Calculated properties

compound  space group  system  experiment  functional  remark  result
TiTaRu2  Fm-3m  -  -  GGA-PBEsol  -  average Fermi velocity 3.344 10⁵ m/s
Zn2SeTe  P-4m2  -  -  GGA-PBE  -  lowest Γ-point phonon frequency excluding acoustic modes (imaginary reported as negative) 53.62 cm⁻¹
Sr$_2$TiRuO$_6$  P4/mmm, #123  -  -  GGA-PBE  -  V/N 12.3 Å^3/atom
ZnFeCr$_4$S$_8$  F$\bar{4}$3m, #216  -  -  GGA-PBEsol  not the ground state  heat of formation -0.65 eV per atom
perovskite-type rubidium niobate  Amm2, #38  -  -  GGA-PBEsol  without LO-TO splitting  highest Γ-point phonon frequency 593 cm⁻¹
Ga3Al5N3As5  Cm  -  -  GGA-PBEsol  -  V/N 18.5 Å^3/atom
In4AlBN6  P3m1  -  -  r²SCAN0  -  theoretical lowest direct band-gap energy E$_{dir}$ 2.029 eV
Rb$_2$CaH$_4$  I4/mmm, #139  under biaxial strain of -1% in the (110) plane  unstrained Rb2CaH4 (I4/mmm): volume 21.57 Å³/atom (diffraction)  GGA-PBEsol  -  V/N 20.2 Å^3/atom
ZrSiC$_2$  P3m1, #156  under biaxial strain of +0.8% in the (0001) plane  -  r²SCAN  without LO-TO splitting  highest Γ-point phonon frequency 836 cm⁻¹
InScAsI  P$\bar{6}$m2, #187  1 GPa  -  rev-vdW-DF2  -  volumetric change -6.711 %
Ca$_3$LaTaAl$_3$O$_{12}$  Amm2, #38  -  -  GGA-PBEsol  -  near-Fermi-level density of states (DOS, window half-width ≈ 0.4 eV) 0.243 states/eV per atom
Zn$_2$NCl  P3m1, #156  -  -  PBE+D3(BJ)  -  a-axis lattice constant 3.444 Å; c lattice constant 6.467 Å; mass per unit volume 4.506 g/cm^3; ⟨d$_{NN}$⟩ 2.055 Å; minimum first-shell coordination distance d$_{min}$ of Cl 2.444 Å; longest Cl bond length in the first coordination shell 2.444 Å
InGaAl3N5  R3m, no. 160  -  -  MACE-MPA-0 (machine-learned potential)  -  heat of formation -0.91 eV per atom
FePdCo$_2$  I4/mmm, #139  -  -  GGA-PBEsol  -  mass per unit volume 9.864 g/cm^3; ⟨d$_{NN}$⟩ 2.554 Å; a-axis lattice constant 3.612 Å; c lattice constant 7.230 Å; average nearest-neighbor distance at the 12-coordinate Co site 2.555 Å
WVS3Te  P3m1, #156  -  -  PBE+D3(BJ)  -  magnetization M 0.11 μB per atom
TaVSe$_5$  I4mm, #107  -  -  r²SCAN  -  magnetization M 0.12 μB per atom
Pd$_3$Hg  I4/mmm, #139  -  -  GGA-PBEsol  -  V/N 15.7 Å^3/atom
dihafnium nitride  P4$_2$/mnm, #136  under biaxial strain of +2.4% in the (001) plane  -  AM05  -  near-Fermi-level density of states (DOS, window half-width ≈ 0.2 eV) 0.427 states/eV per atom
NbP  I41md  +1.5% biaxial strain in the (110) plane  unstrained NbP (I41md): density 6.504 g/cm³ (X-ray); unstrained NbP (NbP type, room-temperature phase, I41md): a = 3.325, c = 11.38 Å  GGA-PBEsol  -  a-axis lattice constant 3.332 Å; c lattice constant 11.47 Å; mass per unit volume 6.462 g/cm^3; ⟨d$_{NN}$⟩ 2.519 Å; minimum first-shell coordination distance d$_{min}$ of P 2.519 Å; longest P bond length in the first coordination shell 2.564 Å
gamma′-Ni$_3$Ga  -  in the unit cell of Ni$_3$Si  -  GGA-PBE  -  ⟨d$_{NN}$⟩ 2.479 Å; average nearest-neighbor distance at the 12-coordinate Ga site 2.479 Å
SnF2  Fm-3m  -  -  PET-OMat-S (machine-learned potential)  -  relative energy E$_{rel}$ (reference: P41212 structure) 69.47 meV atom⁻¹
WMo$_2$S$_6$  Cm, #8  +0.75% uniaxial strain parallel to [010]  -  GFN1-xTB (tight binding)  doubtful: it relaxed to a cell whose proportions differ from the given one's by over 8%  theoretical lowest direct band-gap energy E$_{dir}$ 1.541 eV
Sn2Ge5Si  P3m1  -2.4% biaxial strain in the (0001) plane, other dimensions held  -  GGA-PBEsol  -  average in-plane normal stress (+ tensile, − compressive) -4.210 GPa
MoAg  Cmmm, #65  under biaxial strain of +1.2% in the (010) plane  -  PW91  doubtful: it relaxed to a cell whose proportions differ from the given one's by over 8%  near-Fermi-level density of states (DOS, window half-width ≈ 0.2 eV) 0.715 states/eV per atom; average Fermi velocity 5.253 10⁵ m/s; strain-induced change in total energy 2.287 meV atom⁻¹; average in-plane normal stress (+ tensile, − compressive) 1.843 GPa
WNi  P4/mmm  -1.2% biaxial strain in the (001) plane  -  GGA-PBE  doubtful: the average over energy may be far from the value at the Fermi level itself, and can even change the other way  near-Fermi-level density of states (DOS, window half-width ≈ 0.2 eV) 0.973 states/eV per atom
In2Si2O7  C2/m  +2.25% biaxial strain in the (100) plane  -  HSE06@PBE  -  theoretical E$_{gap}$ 4.17 eV
In$_2$GaAlO$_4$  P$\bar{3}$m1, #164  -  -  GGA-PBE  -  bulk modulus B 136 GPa
NbMoSi$_4$  Cmmm, #65  -  -  GGA-PBEsol  -  mass per unit volume 6.016 g/cm^3; ⟨d$_{NN}$⟩ 2.640 Å; a-axis lattice constant 4.561 Å; b-axis lattice constant 7.995 Å; c lattice constant 4.560 Å; average nearest-neighbor distance at the 10-coordinate Nb site 2.645 Å
InBN$_2$  P$\bar{6}$m2, #187  -  -  SCAN  -  theoretical E$_{gap}$ 0.00 eV
tetrataenite (NiFe)  -  ε$_{biax}$ = +3% in the (100) plane, all other strains zero  unstrained Fe0.5Ni0.5 (alloy, Fm-3m): ordered moment 2.54 μB (single crystal, for Fe, 300 K, disordered, neutron scattering)  GGA-PBE  -  near-Fermi-level density of states (DOS, window half-width ≈ 0.2 eV) 0.649 states/eV per atom; average Fermi velocity 4.617 10⁵ m/s; electron spin polarization in an energy window around E$_F$ -41.69 %; maximum spin magnetic moment on a single atom 2.634 Bohr magnetons
GST124  -  sheet  -  DFT-LDA  doubtful  E$_{vac}$ − E$_{CBM}$ 4.35 eV
GeSi2N4  Pm  -  -  GGA-PBE  -  theoretical E$_{gap}$ 3.69 eV